Computed values

- RbB18N18(N3) (space group No. 6): r²SCAN mean atomic volume 11 Å³/atom
- W3B4 (space group No. 115): r²SCAN mean atomic volume 10 Å³/atom
- ZnGaAsS (space group No. 25): r²SCAN mean atomic volume 21 Å³/atom
- Mn2SnO6 (space group No. 162): r2SCAN+U mean atomic volume 10 Å³/atom
- Bi8Se (space group No. 164): r2SCAN+rVV10 mean atomic volume 33 Å³/atom
- AuSi (space group Pmma): r²SCAN mean atomic volume 19 Å³/atom
- BiIn7Sb2Te6 (space group No. 156): HSE06 mean atomic volume 38 Å³/atom
- TlCuHfS3 (space group P21/m): r²SCAN mean atomic volume 22 Å³/atom
- Cs7CuPb8 (space group No. 205): r2SCAN+rVV10 mean atomic volume 47 Å³/atom
- BaAu2O4 (space group No. 88): B3LYP mean atomic volume 16 Å³/atom; vs lab value: volume 15.14 Å³/atom (diffraction)
- TiSiAs (space group No. 129): r²SCAN mean atomic volume 16 Å³/atom
- SmGaS3 (space group No. 62): r²SCAN mean atomic volume 21 Å³/atom
- RbZrF5 (space group P-1): PBE0 mean atomic volume 15 Å³/atom
- Sc3Pt2AuSiSb2 (space group No. 44): r²SCAN mean atomic volume 21 Å³/atom
- Cs4PrDy2BiSeS7 (space group No. 156): r²SCAN mean atomic volume 30 Å³/atom
- HfTa4As5 (space group R3m): r2SCAN+rVV10 mean atomic volume 18 Å³/atom
- CsScO2 (space group No. 61): r2SCAN+rVV10 mean atomic volume 20 Å³/atom
- HfZrCl8 (space group No. 5): r2SCAN+rVV10 mean atomic volume 25 Å³/atom
- Sc3B4O (space group No. 44): r²SCAN mean atomic volume 11 Å³/atom
- MgSb(AsF3)(BF4)2F3 (space group R3): rev-vdW-DF2 mean atomic volume 14 Å³/atom
- InSb2S4I (space group No. 12): r2SCAN+rVV10 mean atomic volume 25 Å³/atom
- LuPaO4 (space group No. 123): HSE06 mean atomic volume 12 Å³/atom
- BaLaScZrO6 (space group No. 11): LDA mean atomic volume 13 Å³/atom
- PtHg4 (space group No. 229): r²SCAN mean atomic volume 25 Å³/atom; vs lab value: volume 23.67 Å³/atom (diffraction)